First-principles data

- tetragonal Y4FeRuNi2 [I4/mmm, no. 139], ε_biax = -1.5% in the (110) plane: PET-OMat-S (machine-learned potential) elastic strain energy 4.423 meV/atom, mean in-plane normal stress in the tension-positive convention -2.519 GPa
- orthorhombic CdAlInO4 [Imma, no. 74]: DFT (PBEsol) E_form -2.0 eV atom⁻¹
- Ir2Ni [P-3m1]: HISS V/N 13 A^3/atom
- rutile ZnF2 [P42/mnm]: DFT (PBEsol) (remark: doubtful) V/N 12 A^3/atom; vs measured: volume = 11.55 Å³/atom (diffraction)